| Compound | Space group | Case | Theory | Remark | Result | experiment |
|---|---|---|---|---|---|---|
| wurtzite-stannite Cu2CdGeS4 | Pmn2_1 | - | hybrid DFT (HSE06) | - | energy of formation -0.54 eV/atom | - |
| hexagonal close-packed Tm | - | - | vdW-DF-cx | - | bulk modulus 49 GPa | bulk modulus = 44.5 GPa (hcp, 300 K, adiabatic) |
| chalcopyrite AgGaTe2 | - | - | vdW-DF-cx | - | calculated band gap 0.23 eV | band gap = 1.32 eV (chalcopyrite, 300 K) |
| Cs2Sb | Pnma | - | DFT-PBE | it relaxed far from the starting structure | calculated band gap 0.11 eV | - |
| BaB6 | Pm-3m | - | revPBE+D3 | - | elastic constant C33 405 GPa; elastic constant C44 112 GPa; elastic constant C66 112 GPa | - |
| B1 HoN | - | - | PBE0 | - | lattice constant a 4.850 Å | a = 4.877 Å (NaCl type) |
| D022 VAl3 | - | - | LAK | - | energy of formation -0.34 eV/atom | formation enthalpy = -0.288 eV per atom (at 298 K, by calorimetry) |
| LuCd4O(BO3)3 | Cm | on the r2SCAN structure | B3LYP | - | calculated least direct gap 4.21 eV | - |
| Eu2O2(SO4) | C2/c | - | B3LYP | - | volume 12.8 Å³/atom | volume = 12.36 Å³/atom (diffraction) |
| monoclinic Sr2CaWO6 | - | - | DFT-PBE | - | lattice constant a 5.796 Å; lattice constant b 5.932 Å; lattice constant c 10.101 Å; cell angle β 125.18 degrees | a = 5.77, b = 5.854 Å (powder X-ray diffraction, on the paper's own axes) |
| Cr23C6 | Fm-3m | - | hybrid DFT (HSE06) | - | volume 12.0 Å³/atom | volume = 10.41 Å³/atom (diffraction) |
| cubic La2O3 | - | - | vdW-DF3-opt2 | - | lattice constant a 11.337 Å | a = 11.3 Å (body-centred cubic) |
| Eu | Im-3m | - | revPBE | in its own antiferromagnetic order | net moment 0.00 μB/atom | - |
| β-Ti3Au | Pm-3n | - | SCAN | - | lattice constant a 5.052 Å | a = 5.094 Å (A15) |
| GaBr3 | P2_1/c | - | r2SCAN0 | - | calculated least direct gap 5.74 eV | - |
| cotunnite (PbCl2) | Pnma | on the r2SCAN+rVV10 structure | evGW0 | - | calculated band gap 5.82 eV | band gap = 4.86 eV (orthorhombic, 5 K, from n=1 and n=2 excitons, assumed hydrogenic, exciton series) |
| orthorhombic I | Cmce | on the r2SCAN+rVV10 structure | G0W0 from PBE | - | calculated band gap 1.77 eV | band gap = 1.3 eV |
| Ag3VO4 | C2/c | r²SCAN-relaxed geometry | HLE17 | - | calculated band gap 1.73 eV | - |
| rock-salt NaF | Fm-3m | - | HSEsol | - | lattice constant a 4.583 Å | a = 4.62 Å (cubic) |
| alpha-Al2O3 | - | r²SCAN-relaxed geometry | r2SCANh | - | calculated least direct gap 8.06 eV | band gap = 8.8 eV (α (sapphire)) |
| KF | Fm-3m | on the r2SCAN structure | r2SCAN0 | - | calculated least direct gap 9.42 eV | band gap = 10.5 eV |
| α-quartz GeO2 | - | - | DFT-PBEsol | - | energy of formation -1.67 eV/atom | formation enthalpy = -551 kJ/mol, or -1.904 eV/atom (hexagonal, 298 K) |
| Heusler-type Mn3Si | - | - | HSE06+D3 | - | volume 14.0 Å³/atom | volume = 11.71 Å³/atom (diffraction) |
| AgPd(IO3)3 | P-1 | - | LAK | - | lattice constant a 7.497 Å; lattice constant b 8.063 Å; lattice constant c 8.748 Å; cell angle α 63.43 degrees; cell angle β 76.66 degrees; cell angle γ 82.60 degrees | - |
| K4Ge(P2S6)2 | C2/c | - | DFT-PBEsol | - | energy of formation -0.68 eV/atom | - |
| monticellite (CaMgSiO4) | Pnma | - | DFT (LDA) | - | lattice constant a 10.921 Å; lattice constant b 6.271 Å; lattice constant c 4.768 Å | a = 11.11, b = 6.389, c = 4.828 Å (diffraction, on the paper's own axes) |
| BaGa4Se7 | Pc | r2SCAN+rVV10 optimized structure | B3LYP | - | calculated least direct gap 2.89 eV | band gap = 2.64 eV |
| pyrochlore La2Hf2O7 | Fd-3m | - | PBE0 | - | calculated band gap 6.69 eV | La2Hf2O7 (pyrochlore, Fd-3m): optical gap = 5.55 eV (film, indirect, annealed at 950 C, transmittance Tauc plot) |
| CsBi3Se5 | Pnma | - | r2SCAN+rVV10 | - | lattice constant a 22.584 Å; lattice constant b 4.148 Å; lattice constant c 12.421 Å | a = 22.74, b = 4.171, c = 12.472 Å (293 K, diffraction, on the paper's own axes) |
| L12 TmIn3 | - | - | AM05 | - | volume 23.3 Å³/atom | volume = 23.72 Å³/atom (diffraction) |
| cubic Y2O3 | Ia-3 | - | r2SCAN+D3 | - | bulk modulus 152 GPa | bulk modulus = 146 GPa (powder, equation of state) |
| KCu4AsS4 | P2_1 | - | DFT (r2SCAN) | - | lattice constant a 6.498 Å; lattice constant b 6.388 Å; lattice constant c 9.571 Å; cell angle β 102.97 degrees | - |